DFT results

CdMg$_2$Se$_2$Te [P2$_1$]; r2SCAN; formation enthalpy: -1.1 eV/atom
Sr2MgAs2 [Cmc21]; PET-OMat-S (machine-learned potential); formation enthalpy: -1.1 eV/atom
InPS$_3$ [C2/m]; r²SCAN+D4 (remark: doubtful: it includes the strain energy of another functional's geometry); formation enthalpy: -0.3 eV/atom
ordered SrAg$_3$Al$_{0.5}$Ga$_{1.5}$ [P-6m2]; vdW-DF-cx; formation enthalpy: -0.3 eV/atom
BO$_4$V [I4$_1$/amd]; PBEsol; formation enthalpy: -2.3 eV/atom
AgAlSr$_2$ [P4/mmm]; MS2; formation enthalpy: -0.1 eV/atom
ordered Ba$_{0.5}$Sr$_{0.5}$La$_2$ZnO$_5$ [I422]; WC (remark: doubtful: it includes the strain energy of another functional's geometry); formation enthalpy: -3.1 eV/atom
Rb2Na2MgZn3As4 [Fmm2]; rev-vdW-DF2 (remark: doubtful: it includes the strain energy of another functional's geometry); formation enthalpy: -0.4 eV/atom
GePdTi [P-62m]; r²SCAN+rVV10; formation enthalpy: -0.7 eV/atom
Cu$_2$InSScSe$_3$ [P1]; HSE06; formation enthalpy: -0.9 eV/atom
ordered InSbTe$_{0.5}$S$_{1.5}$Se [Pm]; SCAN+rVV10; formation enthalpy: -0.3 eV/atom
La2InFeO6 [R-3]; LDA (remark: not the ground state; doubtful: it includes the strain energy of another functional's geometry); formation enthalpy: -2.7 eV/atom
As$_4$B$_4$InP [I-4]; optB86b-vdW (remark: doubtful: it includes the strain energy of another functional's geometry); formation enthalpy: 0.1 eV/atom
GaSe [C2/m]; LDA; formation enthalpy: -0.5 eV/atom; vs lab value: GaSe (phase not stated): formation enthalpy -38.5 kcal/mol (298 K)
Hf6TeSe3 [Amm2]; SCAN (remark: doubtful: it includes the strain energy of another functional's geometry); formation enthalpy: -0.9 eV/atom
IrRuSi$_2$ [Pmn2$_1$]; optB88-vdW; formation enthalpy: -0.6 eV/atom
BiSbSiO5 [Cm]; r2SCAN; formation enthalpy: -2.0 eV/atom
Cu$_2$Se$_2$Sr [P-3m1]; LDA; formation enthalpy: -0.9 eV/atom
S$_3$Sc$_2$ [C2/m]; PBEsol; formation enthalpy: -1.9 eV/atom; vs lab value: S3Sc2 (Fddd): formation enthalpy -1171.5 kJ/mol (298 K)
Al$_2$Co [P-62m]; HSE06; formation enthalpy: -0.3 eV/atom
BaSr$_2$Zn [P4mm]; OFR2 (remark: doubtful: it includes the strain energy of another functional's geometry); formation enthalpy: -0.1 eV/atom
GaAl2BAs4 [Pmm2]; BEEF-vdW; formation enthalpy: -0.2 eV/atom
Al$_2$GaGeLa$_2$ [P-6m2]; rev-vdW-DF2; formation enthalpy: -0.7 eV/atom
ordered Sr$_{0.5}$Ca$_{0.5}$Ir$_2$Ge$_2$ [Cmmm]; HSE06; formation enthalpy: -0.8 eV/atom
B2 RhAl [Pm-3m]; r2SCAN; formation enthalpy: -1.2 eV/atom; vs lab value: formation enthalpy -212.7 kJ/mol, or -1.102 eV/atom (powder, direct synthesis calorimetry)
La$_2$OTe$_2$ [Ibam]; SCAN+rVV10; formation enthalpy: -2.5 eV/atom
Cu$_2$HfSc$_3$ [P4/mmm]; LDA; formation enthalpy: -0.2 eV/atom
B$_2$In$_5$NSb$_6$ [R3m]; r2SCAN; formation enthalpy: 0.2 eV/atom
CaLaPt [Cmcm]; PBEsol; formation enthalpy: -0.7 eV/atom
MgIr2 [Fd-3m]; HSE06 (remark: doubtful: it includes the strain energy of another functional's geometry); formation enthalpy: -0.2 eV/atom
CuAgHgSnSe2Te2 [C2]; r2SCAN; formation enthalpy: -0.2 eV/atom
BiSnTe$_3$ [R-3]; PET-OMat-S+D3(BJ) (machine-learned potential); formation enthalpy: -0.2 eV/atom